Simulation summary

Q: What does DFT (PBE) give for tetragonal C2NbTi (P4/mmm) (remark: without LO-TO splitting)?
A: The highest-frequency Γ mode without LO–TO splitting is 594 cm^-1.

Q: What does TPSS give for orthorhombic Cr2MoO9 (Cmmm) (on the lattice of W2MoO9)?
A: The calculated band gap is 0.0 eV.

Task: estimate the vdW-DF-cx result for tetragonal CN2Nb2Ti (I4mm) (remark: doubtful: it includes the strain energy of another functional's geometry).
Answer: formation enthalpy -1.4 eV per atom

Q: What does DFT (PBEsol) give for monoclinic GeSn5 (Cm) (+3.6% biaxial strain in the (010) plane)?
A: The atomic volume is 34 A^3/atom.

Q: What does DFT (PBE) give for monoclinic Pb6S3SeTe2 (C2/m) (+0.5% biaxial strain in the (100) plane) (remark: doubtful)?
A: The direction-averaged hole mass m_h (harmonic mean) is 0.150 mₑ.

Task: estimate the DFT-LDA result for tetragonal O6Pb2SnTi (P4/mmm) (remark: doubtful).
Answer: electron effective mass 0.68 mₑ

Q: What does DFT (PBEsol) give for rhombohedral ordered CdS0.8Te0.2 (R3m) (-0.75% uniaxial strain along [0001])?
A: The atomic volume is 26 A^3/atom.

Q: What does HSE06@PBE give for orthorhombic AlGa2N3 (Imm2) (at 8 GPa)?
A: The calculated E_g (direct) is 4.084 eV.
As measured, AlGa2N3 (alloy, P63mc) has a band gap of 4.09 eV (film, photoluminescence peak).

Task: estimate the HSE06@PBE result for monoclinic O5SiW (Pm).
Answer: calculated E_g (direct) 4.324 eV

Task: estimate the r2SCAN meta-GGA result for a two-dimensional crystal of BrOV (+1.5% biaxial strain in its plane).
Answer: calculated band gap 0.3 eV

Q: What does r2SCAN meta-GGA give for ZnIn2O4 (Pnma) (+1.2% uniaxial strain along [100])?
A: The calculated E_g (direct) is 1.194 eV.

Q: What does MACE-MPA-0 (machine-learned potential) give for a two-dimensional crystal of SeSn (remark: without LO-TO splitting)?
A: The highest-frequency Γ mode without LO–TO splitting is 182 cm^-1.

Task: estimate the vdW-DF-cx result for tetragonal ordered Mg0.75Zn0.25O (P4/mmm).
Answer: atomic volume 10 A^3/atom

Q: What does DFT (PBE) give for tetragonal Ba2N2Zn (I4/mmm)?
A: The calculated E_g (direct) is 0.497 eV.

Q: What does MACE-MPA-0 (machine-learned potential) give for tetragonal CaMgP4Ti2 (P4/mmm)?
A: The atomic volume is 18 A^3/atom.

Task: estimate the MACE-MPA-0 (machine-learned potential) result for K3CoF6 (Fm-3m) (+3% biaxial strain in the (001) plane).
Answer: atomic volume 19 A^3/atom